Task: estimate the HSE result for Y2Rh3Al (space group R-3m).
Answer: density of states within about 0.2 eV of the Fermi level 0.336 states/eV per atom

Task: estimate the B3LYP result for MgLa2TiO6 (space group R-3) (remark: without LO-TO splitting).
Answer: highest zone-center phonon 717 cm-1
Experimentally, MgLa2TiO6 (P21/c) has a highest zone-centre phonon of 722.2 cm⁻¹ (powder, Raman).

Task: estimate the r2SCAN+D3(BJ)-ATM result for Li6SbO5I (space group F-43m).
Answer: lowest optical phonon at the zone centre (negative if imaginary) 88.22 cm⁻¹, mean electronic relative permittivity 3.341, long-wavelength refractive index (mean over directions) 1.828 and birefringence (extraordinary less ordinary index) 0.000

Q: What does MACE-MPA-0 (machine-learned potential) give for Ca2MgS3 (space group Immm)?
A: The lowest optical phonon at the zone centre (negative if imaginary) is 17.93 cm⁻¹.

Q: What does r²SCAN give for AgCu2AsS4 (space group Pmn21)?
A: The lowest optical phonon at the zone centre (negative if imaginary) is 39.86 cm⁻¹.

Q: What does r²SCAN give for NbCoGa2 (space group P4/mmm) (-3% [100] uniaxial strain, lateral dimensions fixed)?
A: The density of states within about 0.2 eV of the Fermi level is 0.396 states/eV per atom, the mean Fermi velocity is 4.983 10⁵ m/s, the spin polarisation near the Fermi level is 1.61 %, the largest spin moment on one atom is 0.753 μB, the energy relative to the unstrained cell is 11.37 meV/atom and the uniaxial stress, positive in tension is -9.106 GPa.

Q: What does r2SCAN+D3(BJ) give for RbBa2TaO5 (space group Immm) (biaxial ε∥ = -0.8%, (010) plane)?
A: The volume is 17.4 Å³/atom.

Task: estimate the GGA-PBEsol result for ZnMgPtSb (space group F-43m) (remark: without LO-TO splitting).
Answer: highest zone-center phonon 212 cm-1

Task: estimate the HSE result for A15-type V3Ge (uniaxial [001] strain of -1.5%).
Answer: volume 13.1 Å³/atom
In experiments on unstrained V3Ge (Pm-3n), the volume is 13.69 Å³/atom (diffraction).

Task: estimate the HSE result for MgCd4O5 (space group I4/m) (biaxial ε∥ = +1%, (100) plane) (remark: without LO-TO splitting).
Answer: highest zone-center phonon 449 cm-1

Q: What does GGA-PBEsol give for MgPdO3 (space group P6_322) (remark: doubtful)?
A: The electron effective mass is 1.62 m_e.

Task: estimate the HSE result for Cd4Mg2Se5Te (space group Cm).
Answer: calculated band gap 1.90 eV

Task: estimate the OFR2 result for NbVN2 (space group Imm2) (remark: doubtful: it includes the strain energy of another functional's geometry).
Answer: formation energy -1.38 eV/atom

Task: estimate the HSE result for MnHfO3 (space group R-3) (at the lattice parameters of MnPtO3).
Answer: calculated smallest direct gap 4.769 eV and largest spin moment on one atom 4.341 μB

Task: estimate the GGA-PBEsol result for Cd2ZnSe2Te (space group I-4m2).
Answer: elastic Debye temperature 191.2 K

Q: What does LDA give for MgAl2GeN4 (space group I-4)?
A: The calculated smallest direct gap is 3.125 eV.

Q: What does PET-OMat-S (machine-learned potential) give for Hg4Se3Te (space group R3m)?
A: The formation energy is -0.18 eV/atom.

Q: What does r²SCAN give for Hf2Pd (space group I4/mmm)?
A: The bulk modulus is 146 GPa.

Q: What does PET-OMAD-S (machine-learned potential) give for Mo2WAl9 (space group Fmmm)?
A: The bulk modulus is 132 GPa.

Task: estimate the r2SCAN+D3(BJ)+SOC result for RbCsY2Se4 (space group P-6m2).
Answer: volume 31.0 Å³/atom

Task: estimate the MACE-MPA-0+D3(BJ) (machine-learned potential) result for MgO2 (space group Cmcm) (remark: without LO-TO splitting).
Answer: highest zone-center phonon 870 cm-1

Task: estimate the PET-MAD-S 1.6 (machine-learned potential) result for ZnAs2 (space group Pna21) (remark: without LO-TO splitting).
Answer: highest zone-center phonon 260 cm-1

Task: estimate the PET-MAD-S 1.6 (machine-learned potential) result for Au2ZnSnS3Se (space group P1).
Answer: formation energy -0.35 eV/atom

Task: estimate the WC result for BaMgZn2Al2 (space group P-3m1).
Answer: calculated band gap 0.00 eV

Task: estimate the r2SCAN+D3(BJ)-ATM result for chalcopyrite MgSiAs2 (at 2 GPa) (remark: without LO-TO splitting).
Answer: highest zone-center phonon 411 cm-1

Task: estimate the LDA result for Rb2KTlCl4 (space group P2/m) (remark: without LO-TO splitting).
Answer: highest zone-center phonon 165 cm-1

Q: What does GGA-PBEsol give for scheelite-type ScVO4 (space group I4_1/a) (remark: without LO-TO splitting)?
A: The highest zone-center phonon is 822 cm-1.
Experimentally, it has a highest zone-centre phonon of 826.1 cm⁻¹ (powder, Raman).

Q: What does WC give for PbO2 (space group C2/m) (+3% uniaxial strain along [010])?
A: The calculated band gap is 0.00 eV.
Experiment gives unstrained PbO2 (β, P42/mnm) an optical gap of 1.7 eV.

Task: estimate the TPSS result for Hf3ZrO (space group Pm-3m).
Answer: volume 18.1 Å³/atom

Q: What does GGA-PBEsol give for LaLi4Ag2 (space group I4/mmm)?
A: The lowest optical phonon at the zone centre (negative if imaginary) is 40.40 cm⁻¹.

Q: What does r²SCAN give for Cd5SeTe4 (space group I-4)?
A: The formation energy is -0.60 eV/atom.

Q: What does LDA give for LaNiBi (space group F-43m) (+3.6% shear strain between [001] and [110]) (remark: without LO-TO splitting)?
A: The highest zone-center phonon is 151 cm-1.